Simulation summary

formula, symmetry, case, expt., theory, theoretical lowest direct bandgap [eV]
cubic barium zirconium tin oxide Ba2ZrSnO6, "Fm-3m, #225", -, "BaZr0.5Sn0.5O3 (alloy, Pm-3m): band gap 4.2 eV (UV-vis diffuse reflectance at room temperature)", HISS, 6.923
rhombohedral calcium zirconium nitride CaZrN2, "R-3m, #166", "+1% equibiaxial strain in (0001), other strain components zero", -, hybrid DFT (HSE06), 2.191
orthorhombic ordered Sn0.5Ge0.5O2, "Pnc2, #30", -, -, hybrid DFT (HSE06), 3.379
orthorhombic OP2S2, "Cmc2_1, #36", at the lattice parameters of As2OS2, -, DFT (r2SCAN), 0.948
rhombohedral ordered Ga0.6Al0.4P0.8As0.2, "R3m, #160", -, -, DFT (r2SCAN), 1.981
NaBTiO4, I-4, -, -, DD-r²SCANH, 7.586
alpha-SSn, -, -2.4% (010) biaxial strain, "unstrained SSn (orthorhombic, Pnma): smallest direct gap 1.3 eV (approximate)", B1WC, 1.675
rhombohedral rubidium cadmium tin bromide Rb2CdSnBr6, "R3, #146", -, -, Hartree-Fock, 8.664
monoclinic BBrMg2N2, "C2/c, #15", -, -, B3LYP, 5.467
triclinic Br2HgI2Na2, "P1, #1", at the lattice parameters of Ag2HgBr2I2, -, LAK, 2.672
monoclinic ordered ZnS0.25Se0.75, "Cm, #8", -, -, PBE0, 3.176
triclinic BaCu2S3SeSi, "P1, #1", -, -, hybrid DFT (HSE06), 2.478
SrWS4, I41/a, on the lattice of CaWS4, -, DFT (LDA), 0.881
GaAl3P4, P3m1, -, -, DFT (r2SCAN), 2.344
rhombohedral AgPSi, "R3m, #160", -, -, vdW-DF3-opt2, 1.071
rhombohedral zinc sulfide ZnS, "R3m, #160", +4.5% (0001) biaxial strain, "unstrained ZnS (sphalerite, F-43m): band gap 3.7 eV (0 K)", SCAN+rVV10, 2.105